First-principles data

[hybrid DFT (HSE06)] Rb3Hg2F7 (Cmcm): theoretical band gap = 3.13 eV
[hybrid DFT (HSE06)] Pt2Sc2O7 (Fd-3m): theoretical band gap = 3.56 eV
[r2SCAN+rVV10] O5 P1 Sb1 (C2/c): theoretical band gap = 3.77 eV
[DD-RSH-CAM with spin-orbit coupling] Ag1 Ba1 F1 S1 (P4/nmm): theoretical band gap = 3.38 eV
[DFT (r2SCAN)] TaS2 (P63/mmc): theoretical band gap = 0.00 eV
[HSE06+D3] Ag1 Cs1 Te1 (P4/nmm): theoretical band gap = 1.76 eV
[hybrid DFT (HSE06)] K6TeS2 (Immm): theoretical band gap = 2.92 eV
[hybrid DFT (HSE06)] Cu1 Nd1 S2 (P21/c) (remark: 4f levels left out): theoretical band gap = 2.07 eV
[an optimally tuned hybrid with spin-orbit coupling] double perovskite Ba2ZnWO6: theoretical band gap = 4.90 eV
[DFT (r2SCAN)] B5 Cu3 O9 (P212121): theoretical band gap = 1.78 eV
[hybrid DFT (HSE06)] Bi31MoAs16SeS31 (Pm): theoretical band gap = 0.69 eV
[hybrid DFT (HSE06)] Ge2 Mo1 N4 (P-6m2): theoretical band gap = 1.25 eV
[hybrid DFT (HSE06)] Mg2 O5 Te1 (Cmcm): theoretical band gap = 4.31 eV
[hybrid DFT (HSE06)] Ga2 In1 Te3 (C2/m): theoretical band gap = 1.75 eV
[hybrid DFT (HSE06)] lambda-SmBO3 (remark: 4f levels left out): theoretical band gap = 6.47 eV
[DFT (r2SCAN)] NiAl2Se (R-3m): theoretical band gap = 0.00 eV
[r2SCANh] Cu12 Se24 Si6 Sr5 Zr1 (C2): theoretical band gap = 1.03 eV
[DFT (r2SCAN)] Li3 Mg1 N4 Sc1 Zr1 (Cm): theoretical band gap = 2.13 eV
[r2SCANh] Bi1 Li2 Nb1 O6 (R3): theoretical band gap = 2.88 eV
[hybrid DFT (HSE06)] Cs3 Hg1 In1 S3 Te1 (P21/c): theoretical band gap = 2.45 eV
[hybrid DFT (HSE06)] Co1 Mn1 O10 Si2 Sr2 (P-1): theoretical band gap = 1.87 eV
[r2SCAN+U] Mg1 Ni1 O6 Sc1 Ta1 (R3): theoretical band gap = 4.07 eV
[DD-RSH-CAM with spin-orbit coupling] MgCd4Te5 (I-4m2): theoretical band gap = 2.02 eV
[hybrid DFT (HSE06)] NiTiF8 (C2): theoretical band gap = 3.37 eV
[hybrid DFT (HSE06)] Be1 S2 Zn1 (Pna21): theoretical band gap = 4.65 eV
[hybrid DFT (HSE06)] B4 O7 Sr1 (Pmn21): theoretical band gap = 9.22 eV; vs measured: optical gap = 10.33 eV (orthorhombic Pmn21, optical absorption edge)
[hybrid DFT (HSE06)] B4 Ba1 C2 N2 (Cmce): theoretical band gap = 0.90 eV
[DFT (r2SCAN)] Ni3Ir2Zn4GeSb (P3m1): theoretical band gap = 0.00 eV
[hybrid DFT (HSE06)] As1 Mg6 N2 Sb1 (Fm-3m): theoretical band gap = 1.87 eV
[DFT (r2SCAN)] Cr1 Lu2 O6 (Pc): theoretical band gap = 2.01 eV
[DD-r2SCANH with spin-orbit coupling] Cu2 Hf1 Rb2 Te4 (P42/mcm): theoretical band gap = 2.47 eV
[r2SCANh] Ag2 O11 Te4 (P-1): theoretical band gap = 2.79 eV